Simulation summary

LiSrAs (P63/mmc) | GW (G0W0 from HSE06) | theoretical direct band gap 2.301 eV
La3Se2SF3 (R32) | DSH+SOC | theoretical direct band gap 2.635 eV
trigonal LiBiF<sub>6</sub> (P312) | WC | theoretical direct band gap 3.033 eV
Sr2AuO2Cl (R-3m) | r2SCANh | theoretical direct band gap 3.728 eV
MgAgAs-type TiPtGe, +2% uniaxial strain along [001], other dimensions held | DFT-LDA | theoretical direct band gap 1.696 eV
monoclinic Rb<sub>2</sub>AuCuSe<sub>2</sub> (C2/m), on the lattice of Cs2AuCuSe2 | DFT-LDA | theoretical direct band gap 1.330 eV
monoclinic Na<sub>2</sub>Pb<sub>2</sub>S<sub>3</sub> (C2/m), +1.5% uniaxial strain along [001] | HSE06 hybrid DFT | theoretical direct band gap 2.111 eV
tetragonal B<sub>2</sub>AsSb (P-4m2), -1.5% uniaxial strain along [001] | HSE06 hybrid DFT | theoretical direct band gap 1.374 eV
trigonal NaGeO<sub>6</sub>I (P312), -3% biaxial strain in the (0001) plane, other dimensions held | HSE06 hybrid DFT | theoretical direct band gap 5.479 eV | strain energy per atom 26.55 meV/atom | avg. in-plane stress (+ = tension) -11.88 GPa
GaAl4Sb2As3 (R3m) | evGW@r2SCAN | theoretical direct band gap 1.181 eV
monoclinic LiC<sub>2</sub>O<sub>2</sub> (C2/m), +1% biaxial strain in the (010) plane | HISS | theoretical direct band gap 4.821 eV | strain energy per atom 0.691 meV/atom | avg. in-plane stress (+ = tension) 0.990 GPa
rhombohedral ordered AlP<sub>0.2</sub>Sb<sub>0.8</sub> (R3m), at 3 GPa | r2SCAN meta-GGA | theoretical direct band gap 0.741 eV
tetragonal K<sub>5</sub>AuO<sub>2</sub>Se (P4/mmm), on the lattice of K5AuO2Te | PBEsol+D3 | theoretical direct band gap 1.575 eV
cubic TiIrAs (F-43m), on the lattice of TiCoAs | DFT (PBEsol) | theoretical direct band gap 2.029 eV
rhombohedral Al<sub>4</sub>P<sub>2</sub>AsSb (R3m), at 4 GPa | AK13 | theoretical direct band gap 1.730 eV
cubic NaMgP (F-43m), on the lattice of NaMgAs | r2SCAN0 | theoretical direct band gap 2.915 eV
2H delafossite CuAlO<sub>2</sub>, -2.4% biaxial strain in the (11-20) plane | r2SCANh | theoretical direct band gap 3.617 eV
tetragonal Ga<sub>4</sub>P<sub>2</sub>AsSb (I-42m) | HSE06 hybrid DFT | theoretical direct band gap 1.359 eV
tetragonal ordered Mg<sub>0.75</sub>Zn<sub>0.25</sub>S (I-42m), on the lattice of Mg3ZnSe4 | AK13 | theoretical direct band gap 4.558 eV
tetragonal Ga<sub>2</sub>Se<sub>2</sub>Te (I4<sub>1</sub>md), +1.5% biaxial strain in the (100) plane | r2SCAN+D3(BJ) | theoretical direct band gap 2.094 eV
wurtzite InP, -0.8% biaxial strain in the (11-20) plane | HSE06 hybrid DFT | theoretical direct band gap 1.498 eV; vs experiment: InP (P63mc): band gap 1.42 eV (nanostructure, 300 K, photoluminescence)
cubic NaYRuH<sub>6</sub> (F-43m), -1.6% biaxial strain in the (111) plane | vdW-DF3-opt2 | theoretical direct band gap 2.565 eV
tetragonal K<sub>2</sub>NaNbO<sub>8</sub> (I-42m) | HSE06 hybrid DFT | theoretical direct band gap 4.767 eV
KCaI2Br (P1) | HSE06 hybrid DFT | theoretical direct band gap 5.131 eV